First-principles data

Hf5C3N2 (R-3m), neutral C vacancy (site 2 of 2), 30-atom host supercell by r2SCAN (remark: doubtful: the average over energy may be far from the value at the Fermi level itself, and can even change the other way) -> density of states within about 0.4 eV of the Fermi energy 0.241 states/eV per atom
TiCrC2 (R-3m) by r2SCAN -> density of states within about 0.4 eV of the Fermi energy 0.532 states/eV per atom
CoNiSi4 (R-3m), Ga-on-Si substitution (4-fold site), sublattice concentration 1/16 by PBEsol -> density of states within about 0.4 eV of the Fermi energy 0.219 states/eV per atom
cubic PdSe2 by optB86b-vdW -> density of states within about 0.4 eV of the Fermi energy 0.576 states/eV per atom
infinite-layer CaCuO2, neutral Ca vacancy, 32-atom host supercell by PBEsol -> density of states within about 0.4 eV of the Fermi energy 0.320 states/eV per atom
NbMoCN (P3m1), W substituting for Nb, 1 in 9 by r2SCAN -> density of states within about 0.4 eV of the Fermi energy 0.291 states/eV per atom
NiAs-type PtBi (P63/mmc) by LDA -> density of states within about 0.4 eV of the Fermi energy 0.460 states/eV per atom
TaWMoP3 (P3m1) by PBEsol -> density of states within about 0.4 eV of the Fermi energy 0.403 states/eV per atom
TiW3Al2C2 (P3m1), Ta-on-W substitution (site 2 of 3), sublattice concentration 1/12 by PBEsol -> density of states within about 0.4 eV of the Fermi energy 0.444 states/eV per atom
Nb3CN2 (P-6m2), O substituting for C, 1 in 4 by PBEsol -> density of states within about 0.4 eV of the Fermi energy 0.280 states/eV per atom
ZrNbMo2S8 (P3m1), Sb-on-Mo substitution (site 2 of 2), sublattice concentration 1/6 by PBE+D3(BJ) -> density of states within about 0.4 eV of the Fermi energy 0.369 states/eV per atom
Au2Ag3Pd3In2 (Pm) by PBE -> density of states within about 0.4 eV of the Fermi energy 0.322 states/eV per atom
FeSe, As-on-Se substitution in a sheet, doped with 5.56% arsenic by PBE (remark: doubtful) -> density of states within about 0.4 eV of the Fermi energy 0.794 states/eV per atom
Fe3C (Pnma), B substituting for C, 12.5% B by PBEsol -> density of states within about 0.4 eV of the Fermi energy 0.974 states/eV per atom, spin polarization near the Fermi level -3.32 %, total magnetization of the cell 39.77 μB, maximum spin magnetic moment on a single atom 1.806 μB
gamma′-Fe4C by AM05 -> density of states within about 0.4 eV of the Fermi energy 0.974 states/eV per atom, spin polarization near the Fermi level -49.39 %, maximum spin magnetic moment on a single atom 2.804 μB
TiIrO4 (Cmmm), Fe substituting for Ir, 1 in 4 by PBE -> density of states within about 0.4 eV of the Fermi energy 0.441 states/eV per atom, spin polarization near the Fermi level -12.33 %, total magnetization of the cell 1.345 μB, maximum spin magnetic moment on a single atom 1.438 μB
SrZrIn6 (P4/mmm), Al-on-In substitution (next to 8 In, 2 Sr and 2 Zr), doped with 16.7% aluminum by LDA -> density of states within about 0.4 eV of the Fermi energy 0.484 states/eV per atom
LaB6 (Pm-3m) by SCAN -> density of states within about 0.4 eV of the Fermi energy 0.128 states/eV per atom
TaNbSn4Se12, 2D slab by revPBE -> density of states within about 0.4 eV of the Fermi energy 0.273 states/eV per atom
Mn (Fm-3m), neutral C interstitial, 27-atom cell by optB88-vdW (remark: doubtful) -> density of states within about 0.4 eV of the Fermi energy 1.418 states/eV per atom
WTeSe (Pm) by PBE+D3(BJ) -> density of states within about 0.4 eV of the Fermi energy 0.263 states/eV per atom
C1b NiMnSb, Cu-on-Ni substitution, doped with 25% copper by r2SCAN -> density of states within about 0.4 eV of the Fermi energy 0.214 states/eV per atom, total magnetization of the cell 17.05 μB, maximum spin magnetic moment on a single atom 4.003 μB
NbW2MoSe8 (Pmm2), neutral Se vacancy (site 1 of 4), 24-atom host supercell by PBE (remark: doubtful) -> density of states within about 0.4 eV of the Fermi energy 0.329 states/eV per atom
Ta3Nb3S4O4 (Pm) by PBEsol -> density of states within about 0.4 eV of the Fermi energy 0.378 states/eV per atom
LiMnAs (P4/nmm) by PBE -> density of states within about 0.4 eV of the Fermi energy 0.127 states/eV per atom, maximum spin magnetic moment on a single atom 4.076 μB [observed: ordered moment = 3.72 μB (for Mn, at 1.6 K, by neutron diffraction, on a powder)]
ZrMoS4 (P-6m2) by PBE -> density of states within about 0.4 eV of the Fermi energy 0.188 states/eV per atom
AgAl6 (C2/m), Pb-on-Al substitution (next to 2 Ag and 10 Al), doped with 16.7% lead by TPSS -> density of states within about 0.4 eV of the Fermi energy 0.393 states/eV per atom
B9GeAl2Sb12 (P3m1), intermediate pair configuration by PBEsol (remark: doubtful: the cells may differ in a second way, such as a distortion that only some of them made, so their differences needn't come from the stated change) -> density of states within about 0.4 eV of the Fermi energy 0.172 states/eV per atom, defect–defect interaction energy (negative if attractive) -1.139 eV
Al4B4N7As (Pm), C substituting for N (site 2 of 7), 3.57% C by r²SCAN+rVV10 (remark: doubtful: the k-mesh, or the interpolation on it, may be too coarse) -> density of states within about 0.4 eV of the Fermi energy 0.015 states/eV per atom
TaS2, sheet by r2SCAN -> density of states within about 0.4 eV of the Fermi energy 0.446 states/eV per atom
BaNaP6 (Cm) by PBEsol -> density of states within about 0.4 eV of the Fermi energy 0.207 states/eV per atom
TaNbC2 (Pm) by r2SCAN (remark: doubtful: the cells may differ in a second way, such as a distortion that only some of them made, so their differences needn't come from the stated change) -> density of states within about 0.4 eV of the Fermi energy 0.436 states/eV per atom